Computed values

crystal & symmetry & system & method & remark & result & experiment \\
\hline
ScTaO4 & P21/c & -2.4% biaxial strain in the (001) plane & PET-OMat-S (machine-learned potential) & - & mean atomic volume 12 A^3/atom & - \\
Sn₂HfTiO₆ & #38 & uniaxial [001] strain of +2.4% & revPBE & - & mh* (harmonic average over directions) 0.520 m_e & - \\
InGa₂Al₂Sb₅ & #160 & - & DFT (PBE) & - & ΔEf -0.2 eV/atom & - \\
InGaPAs & #160 & (0001) biaxial strain, ε∥ = +2%, ε⊥ = 0 & DFT (PBE) & doubtful: the gap is so narrow that the bands may be crossed or inverted & theoretical minimum direct band gap 0.105 eV & - \\
Al₄SbAs₃ & #215 & - & DFT (PBE) & - & average electron effective mass 0.13 m_e & - \\
10H-ZnS & P63mc & +1.6% biaxial strain in the (0001) plane, other dimensions held & DFT (PBE) & - & average electron effective mass 0.16 m_e & unstrained ZnS (phase not stated): electron mass = 0.28 m_e (at Γ) \\
SnGe3Se2Te2 & Pm & -1% biaxial strain in the (001) plane & rev-vdW-DF2 & - & maximum first-shell Sn–neighbour separation r_max 2.827 Å; strain perpendicular to the (001) plane 0.601 % & - \\
Ti₃Ta₅C₄ & #156 & - & PET-OMat-S (machine-learned potential) & - & lowest zone-center optical phonon frequency (negative if imaginary) 17.94 cm^-1 & - \\
Al3PAs2 & I-4m2 & on the lattice of Ga3PAs2 & DFT (PBE) & - & theoretical energy gap 1.4 eV & - \\
calcite-type nickel(II) carbonate & - & -0.5% (0001) biaxial strain & mBJ & - & maximum local spin moment 1.819 μB & NiCO3 (R-3c): ordered moment = 1.9 μB (for Ni, at 4.5 K, by neutron diffraction, on a powder) \\
layered perovskite LiLaNb₂O₇ & #119 & - & DFT-LDA & - & theoretical minimum direct band gap 1.752 eV & - \\
PbCdTe₂ & #156 & - & DFT (PBEsol) & - & lowest zone-center optical phonon frequency (negative if imaginary) 10.07 cm^-1 & - \\
CuAgB₂H₈ & #156 & - & DFT (PBEsol) & - & calculated density 3.126 g cm⁻³; nearest-neighbor distance averaged over all atoms 1.345 Å; a 4.048 Å; unit-cell parameter c 7.528 Å; average Cu-site bond length (7 nearest neighbors) 1.986 Å & - \\
InGaSe₂ & #160 & - & PBE+D3(BJ) & - & lowest zone-center optical phonon frequency (negative if imaginary) 45.98 cm^-1 & - \\
BaHg2P2 & P-3m1 & - & DFT-LDA & - & mean atomic volume 24 A^3/atom & - \\
filled skutterudite SrFe₄Sb₁₂ & - & - & DFT (PBE) & - & ΔEf -0.2 eV/atom & - \\
TiC₃O₈ & #5 & - & r2SCAN meta-GGA & - & mean atomic volume 9 A^3/atom & - \\
Mo₃Ni₂Si₁₀ & #139 & - & PET-OMat-S (machine-learned potential) & - & elastic stiffness c44 114.2 GPa; isotropic Poisson ratio (VRH) 0.251; longitudinal wave velocity of the polycrystalline aggregate 7.495 km/s; shear sound speed (polycrystalline) 4.321 km/s; θD from the mean sound velocity 583.7 K & - \\
Ti3Se2Te4 & P3m1 & +4.5% uniaxial strain along [11-20] & vdW-DF & - & theoretical energy gap 0.0 eV & - \\
Cu₂GaAlO₄ & #164 & uniaxial [112̄0] strain of +1% & DFT (PBE) & - & theoretical minimum direct band gap 2.179 eV & - \\
PbSiC2 & P3m1 & -1% biaxial strain in the (0001) plane & DFT (PBE) & - & mean atomic volume 14 A^3/atom & - \\
InAlSb₂ & #115 & - & DFT (PBEsol) & - & elastic stiffness c33 69.15 GPa; elastic stiffness c44 31.56 GPa; isotropic Poisson ratio (VRH) 0.283; empirical-model Hv 3.704 GPa; longitudinal wave velocity of the polycrystalline aggregate 4.016 km/s; shear sound speed (polycrystalline) 2.209 km/s & - \\
KLiBi₂O₆ & #155 & - & MACE-MPA-0 (machine-learned potential) & - & ΔEf -1.2 eV/atom & - \\
MgLa₂O₄ & #139 & - & SevenNet-0 (machine-learned potential) & - & ΔEf -3.2 eV/atom & - \\